DFT results

Sc2AgSn4 in #139 by r²SCAN -> shear modulus 29.5 GPa, Young's modulus 77.4 GPa, Poisson ratio 0.31, density 6.67 g/cm³, hydrostatic bulk modulus 69.2 GPa, universal anisotropy index 0.39
Co2OF3 in #74 by r²SCAN+U -> shear modulus 40.0 GPa, Young's modulus 109 GPa, Poisson ratio 0.36, density 4.78 g/cm³, hydrostatic bulk modulus 126 GPa, universal anisotropy index 5.6
Y8NiAl3 in #186 by r²SCAN -> shear modulus 29.6 GPa, Young's modulus 75.4 GPa, Poisson ratio 0.27, density 4.51 g/cm³, hydrostatic bulk modulus 55.0 GPa, universal anisotropy index 0.44
Ti3FeCo2 in P4/mmm by r²SCAN -> shear modulus 88.3 GPa, Young's modulus 221 GPa, Poisson ratio 0.25, density 6.60 g/cm³, hydrostatic bulk modulus 149 GPa, universal anisotropy index 0.02
tin ditelluride in #61 by r²SCAN+rVV10 -> shear modulus 1.8 GPa, Young's modulus 5.4 GPa, Poisson ratio 0.47, density 5.78 g/cm³, hydrostatic bulk modulus 31.7 GPa, universal anisotropy index 1.9
Nb3Rh2Au in #123 by r²SCAN -> shear modulus 75.9 GPa, Young's modulus 204 GPa, Poisson ratio 0.34, density 11.6 g/cm³, hydrostatic bulk modulus 218 GPa, universal anisotropy index 1.9
V11CrB8 in #10 by r²SCAN -> shear modulus 223 GPa, Young's modulus 527 GPa, Poisson ratio 0.18, density 6.00 g/cm³, hydrostatic bulk modulus 275 GPa, universal anisotropy index 0.04
Ca4MgSn3 in #140 by r²SCAN -> shear modulus 19.4 GPa, Young's modulus 50.1 GPa, Poisson ratio 0.29, density 3.93 g/cm³, hydrostatic bulk modulus 39.1 GPa, universal anisotropy index 0.50
Ca2MgZn16 in #160 by r²SCAN -> shear modulus 44.9 GPa, Young's modulus 113 GPa, Poisson ratio 0.25, density 6.24 g/cm³, hydrostatic bulk modulus 76.3 GPa, universal anisotropy index 0.12
BaSrPd2Al4 in #38 by r²SCAN -> shear modulus 31.2 GPa, Young's modulus 78.9 GPa, Poisson ratio 0.26, density 4.79 g/cm³, hydrostatic bulk modulus 53.1 GPa, universal anisotropy index 0.80
VMn2Ni9 in #123 by r²SCAN -> shear modulus 103 GPa, Young's modulus 263 GPa, Poisson ratio 0.28, density 8.59 g/cm³, hydrostatic bulk modulus 201 GPa, universal anisotropy index 0.97
Ba3V2Se8 in #166 by r²SCAN+rVV10 -> shear modulus 15.2 GPa, Young's modulus 40.4 GPa, Poisson ratio 0.33, density 5.00 g/cm³, hydrostatic bulk modulus 38.6 GPa, universal anisotropy index 0.62
Ni2CoV2O8 in #64 by r²SCAN+U -> shear modulus 67.6 GPa, Young's modulus 174 GPa, Poisson ratio 0.29, density 4.80 g/cm³, hydrostatic bulk modulus 138 GPa, universal anisotropy index 0.03
Sr3Ca3TiS8 in #166 by r²SCAN+rVV10 -> shear modulus 35.3 GPa, Young's modulus 87.1 GPa, Poisson ratio 0.23, density 3.00 g/cm³, hydrostatic bulk modulus 54.7 GPa, universal anisotropy index 0.38
TmAl3C3 in P63/mmc by r²SCAN -> shear modulus 152 GPa, Young's modulus 352 GPa, Poisson ratio 0.16, density 5.55 g/cm³, hydrostatic bulk modulus 172 GPa, universal anisotropy index 0.02
ordered SnSe0.5S0.5 in #26 by r²SCAN+rVV10 -> shear modulus 20.7 GPa, Young's modulus 51.0 GPa, Poisson ratio 0.23, density 5.57 g/cm³, hydrostatic bulk modulus 29.8 GPa, universal anisotropy index 1.6
Rb4Hg3F10 in #139 by r²SCAN -> shear modulus 13.4 GPa, Young's modulus 36.8 GPa, Poisson ratio 0.37, density 5.71 g/cm³, hydrostatic bulk modulus 47.8 GPa, universal anisotropy index 1.5
C17H12Cl2N2O2Pb in #2 by r²SCAN+rVV10 -> shear modulus 4.1 GPa, Young's modulus 11.3 GPa, Poisson ratio 0.36, density 2.23 g/cm³, hydrostatic bulk modulus 13.3 GPa, universal anisotropy index 7.1
VWCr in #107 by r²SCAN -> shear modulus 110 GPa, Young's modulus 290 GPa, Poisson ratio 0.32, density 11.8 g/cm³, hydrostatic bulk modulus 264 GPa, universal anisotropy index 0.34
NbCuSi in #139 by r²SCAN -> shear modulus 110 GPa, Young's modulus 277 GPa, Poisson ratio 0.26, density 7.32 g/cm³, hydrostatic bulk modulus 194 GPa, universal anisotropy index 0.30
Lu2O3 in R-3c by r²SCAN -> shear modulus 76.0 GPa, Young's modulus 198 GPa, Poisson ratio 0.30, density 9.72 g/cm³, hydrostatic bulk modulus 162 GPa, universal anisotropy index 0.15; vs experiment: Lu2O3 (Ia-3): Young's modulus = 200 GPa (ceramic), Poisson's ratio = 0.287 (polycrystal, 95.7% dense, 293 K, sonic resonance), bulk modulus = 144 GPa (powder, equation of state); Lu2O3 (Mn2O3 type, Ia-3): shear modulus = 69.31 GPa (polycrystal, 293 K, 96% dense, resonance); Lu2O3 (bcc, Ia-3): density = 9.42 g/cm³
Y7Pt2Se2 in #44 by r²SCAN -> shear modulus 34.3 GPa, Young's modulus 88.3 GPa, Poisson ratio 0.29, density 6.90 g/cm³, hydrostatic bulk modulus 67.8 GPa, universal anisotropy index 0.31
Mg2ScO2(BO3) in #55 by r²SCAN -> shear modulus 91.5 GPa, Young's modulus 230 GPa, Poisson ratio 0.26, density 3.40 g/cm³, hydrostatic bulk modulus 157 GPa, universal anisotropy index 0.61
CeMnNi4 in #216 by r²SCAN -> shear modulus 63.5 GPa, Young's modulus 166 GPa, Poisson ratio 0.31, density 8.64 g/cm³, hydrostatic bulk modulus 146 GPa, universal anisotropy index 0.22
cubic cesium lead triiodide by r²SCAN+rVV10 -> shear modulus 8.6 GPa, Young's modulus 22.2 GPa, Poisson ratio 0.30, density 4.86 g/cm³, hydrostatic bulk modulus 18.2 GPa, universal anisotropy index 3.2; vs experiment: CsPbI3 (Pnma): bulk modulus = 14 GPa (powder, synchrotron XRD in a diamond anvil cell)
SrAg2BS4 in I-42m by r²SCAN -> shear modulus 25.4 GPa, Young's modulus 67.3 GPa, Poisson ratio 0.33, density 4.70 g/cm³, hydrostatic bulk modulus 62.5 GPa, universal anisotropy index 0.15
Ag2CuRhO4 in #10 by r²SCAN -> shear modulus 38.4 GPa, Young's modulus 106 GPa, Poisson ratio 0.39, density 7.57 g/cm³, hydrostatic bulk modulus 149 GPa, universal anisotropy index 4.9
LaNi2 in P6/mmm by r²SCAN -> shear modulus 27.3 GPa, Young's modulus 74.5 GPa, Poisson ratio 0.36, density 7.41 g/cm³, hydrostatic bulk modulus 90.2 GPa, universal anisotropy index 0.17
YNiRu2Ga4 in #166 by r²SCAN -> shear modulus 56.1 GPa, Young's modulus 147 GPa, Poisson ratio 0.31, density 8.23 g/cm³, hydrostatic bulk modulus 125 GPa, universal anisotropy index 1.5
laitakarite (Bi4Se3) in R-3m by r²SCAN+rVV10 -> shear modulus 20.3 GPa, Young's modulus 51.8 GPa, Poisson ratio 0.27, density 8.30 g/cm³, hydrostatic bulk modulus 35.6 GPa, universal anisotropy index 2.1
Pd5BiSe2 in #139 by r²SCAN+rVV10 -> shear modulus 19.4 GPa, Young's modulus 51.5 GPa, Poisson ratio 0.32, density 9.88 g/cm³, hydrostatic bulk modulus 47.2 GPa, universal anisotropy index 0.97
vanadium digermanide in #139 by r²SCAN -> shear modulus 115 GPa, Young's modulus 273 GPa, Poisson ratio 0.19, density 7.50 g/cm³, hydrostatic bulk modulus 145 GPa, universal anisotropy index 0.92